Simulation summary

Task: estimate the rev-vdW-DF2 result for 1T-CrTe2 (P-3m1) (on the lattice of NbTe2).
Answer: density of states within about 0.2 eV of the Fermi level 0.579 states/eV per atom, mean Fermi velocity 4.042 10⁵ m/s, spin polarisation near the Fermi level 57.03 % and largest spin moment on one atom 2.665 μB

Q: What does WC give for Zn₂SnCuO₄ (#25)?
A: The density of states within about 0.2 eV of the Fermi level is 0.588 states/eV per atom.

Q: What does r2SCAN give for Ru₄Ir₃ (#44)?
A: The density of states within about 0.2 eV of the Fermi level is 0.881 states/eV per atom.

Task: estimate the mBEEF result for Hf₂OCl₅ (#139).
Answer: density of states within about 0.2 eV of the Fermi level 0.329 states/eV per atom

Q: What does BEEF-vdW give for IrFeSc₄ (#123)?
A: The density of states within about 0.2 eV of the Fermi level is 0.742 states/eV per atom.

Q: What does WC give for BaGaGeF (P4/nmm) (remark: doubtful)?
A: The density of states within about 0.2 eV of the Fermi level is 0.116 states/eV per atom.

Q: What does SG4 give for Sr4CuAg3Zn2 (Cm) (+1% biaxial strain in the (001) plane)?
A: The density of states within about 0.2 eV of the Fermi level is 0.519 states/eV per atom.

Q: What does LAK give for ordered Hf₀.₂₅Zr₀.₂₅Ti₀.₅N (#160)?
A: The density of states within about 0.2 eV of the Fermi level is 0.334 states/eV per atom.

Task: estimate the r2SCAN result for L10 iron platinum (+1.5% shear, axes [110] and [001]).
Answer: density of states within about 0.2 eV of the Fermi level 0.618 states/eV per atom, mean Fermi velocity 5.313 10⁵ m/s, spin polarisation near the Fermi level -55.01 %, largest spin moment on one atom 3.241 μB, energy relative to the unstrained cell 0.918 meV/atom and shear stress 1.469 GPa
Experimentally, FePt (P4/mmm) has an ordered moment of 2.8 μB (for Fe, by neutron diffraction, on a bulk sample).

Task: estimate the r2SCAN+SOC result for BiAu₃ (#59).
Answer: density of states within about 0.2 eV of the Fermi level 0.429 states/eV per atom

Q: What does v2-sregTM give for SnAg₂Ni₅ (#139) (with the lattice vectors of Ni₅Cu₂Sn)?
A: The density of states within about 0.2 eV of the Fermi level is 0.865 states/eV per atom.

Q: What does r2SCAN give for RuLa₃Mg (#221) ((001) biaxial strain, ε = +1%)?
A: The density of states within about 0.2 eV of the Fermi level is 0.912 states/eV per atom, the energy relative to the unstrained cell is 1.628 meV/atom and the mean in-plane stress, positive in tension is 0.809 GPa.

Q: What does PBEsol give for V2O3 (C2/m)?
A: The density of states within about 0.2 eV of the Fermi level is 0.646 states/eV per atom.

Task: estimate the PBEsol result for AgPt₅ (#189).
Answer: density of states within about 0.2 eV of the Fermi level 1.596 states/eV per atom, shear modulus (Hill average) 60.12 GPa, Young's modulus (Hill average) 166.7 GPa, elastic constant C11 347.9 GPa, elastic constant C12 204.6 GPa and elastic constant C13 183.4 GPa

Q: What does PBEsol give for Pt₂UGe₂ (#129)?
A: The density of states within about 0.2 eV of the Fermi level is 1.889 states/eV per atom, the spin polarisation near the Fermi level is 72.67 % and the largest spin moment on one atom is 2.079 μB.

Q: What does TM give for Mn₂CaP₂ (#139) (+1% (001) biaxial strain, out-of-plane dimension fixed)?
A: The density of states within about 0.2 eV of the Fermi level is 0.659 states/eV per atom, the spin polarisation near the Fermi level is -48.89 % and the largest spin moment on one atom is 1.176 μB.
In the lab, Mn2CaP2 (P-3m1) shows an ordered moment of 4.2 μB (for Mn, give or take 0.5, at a low temperature, by neutron diffraction, on a single crystal).